Computed values

With WC, we obtain for VPd3 (Pm-3m) (-1% biaxial strain in the (001) plane) a N(E) within ~0.2 eV of EF of 1.190 states/eV per atom, a spin polarization near EF of 87.98 % and a maximum site-projected spin moment of 1.340 μB.
Calculations on Ti3C2O (C2/m, monoclinic) with r2SCAN yield an enthalpy of formation of -1.71 eV/atom.
Calculations on Ni2CuSb (P4/mmm, tetragonal) with HSE06 (remark: doubtful: it includes the strain energy of another functional's geometry) yield an enthalpy of formation of -0.14 eV/atom.
With HSE06, we obtain for Hg3SnSe2Te2 (P4mm) a calculated Eg of 0.00 eV.
With r²SCAN+D3(BJ), we obtain for Hf2VS2Se4 (P-3m1) (+1.6% uniaxial strain along [0001]) a calculated Eg of 0.00 eV.
With r2SCAN, we obtain for Ca2AuO2Cl (R-3m, rhombohedral) (-1% (0001) biaxial strain) a cell volume per atom of 18.6 Å³/atom.
With r2SCAN, we obtain for Sc6WO12 (R-3, rhombohedral) a calculated Eg of 3.58 eV.
Calculations on Ca4ZnPb2 (R-3m, rhombohedral) with N12 yield a lowest zone-center optical phonon frequency (negative if imaginary) of 51.65 1/cm.
Calculations on Fe7InAl4 (P-3m1, trigonal) with PBEsol yield a net magnetic moment μ of 1.07 μB/atom.
Calculations on Ag4In4S6TeSe (P1, triclinic) with MS0 (remark: doubtful: it includes the strain energy of another functional's geometry) yield an enthalpy of formation of -0.41 eV/atom.
Calculations on MgNi2Al (P6_3/mmc, hexagonal) with MACE-MPA-0 (machine-learned potential) yield a cell volume per atom of 14.1 Å³/atom.
With GFN1-xTB (tight binding), we obtain for In2AlP2As (P3m1, trigonal) (+1.6% (0001) biaxial strain) a cell volume per atom of 25.2 Å³/atom.
Calculations on Zr2GaB (R-3m) with r²SCAN+SOC yield a N(E) within ~0.2 eV of EF of 0.430 states/eV per atom and a ⟨vF⟩ of 5.025 10⁵ m/s.
Calculations on La2TiN2Se2 (I4/mmm, tetragonal) with HSE12s yield a calculated direct gap Eg,dir of 1.083 eV.
With HSE06, we obtain for CdIn4P4S (R3m, rhombohedral) a cell volume per atom of 25.7 Å³/atom.
Calculations on Na2LaYTe4 (P2/m, monoclinic) with PBEsol yield a cell volume per atom of 32.1 Å³/atom.
Calculations on BaSrCaPbSe4 (P-1, triclinic) (P-1 ordering) with PET-MAD-S 1.6+D3(BJ) (machine-learned potential) yield a cell volume per atom of 30.1 Å³/atom.
With HSE06, we obtain for Sc6Ga2N (Fm-3m, cubic) a cell volume per atom of 18.9 Å³/atom.
With PET-MAD-S 1.6+D3(BJ) (machine-learned potential), we obtain for C27H22N2O (P-1, triclinic) (under 2 GPa) a cell volume per atom of 7.9 Å³/atom. In experiments on C27H22N2O (P-1) at ambient pressure, the volume is 9.21 Å³/atom (110 K, diffraction).
With SOGGA, we obtain for LaCdPS (R-3m, rhombohedral) (under +3.6% shear between [0001] and [1-100]) an energy relative to the unstrained structure of 3.097 meV per atom and a shear stress of 1.168 GPa.
Calculations on LuGe3 (Cmcm) (on the lattice of TiGe3) with PET-MAD-S 1.6 (machine-learned potential) yield a bulk modulus B of 160 GPa.
Calculations on TiMoSe2Te2 (P3m1, trigonal) (under biaxial strain of +2.4% in the (0001) plane, other dimensions fixed) with r2SCAN (remark: doubtful: the average over energy may be far from the value at the Fermi level itself, and can even change the other way) yield a N(E) within ~0.2 eV of EF of 0.305 states/eV per atom.
Calculations on Pb3GeS3Se (R3m, rhombohedral) with PET-OMAD-S (machine-learned potential) yield an enthalpy of formation of -0.45 eV/atom.
With r2SCAN, we obtain for ScInGaAlAs4 (Pm, monoclinic) a CBM effective mass of 0.12 mₑ.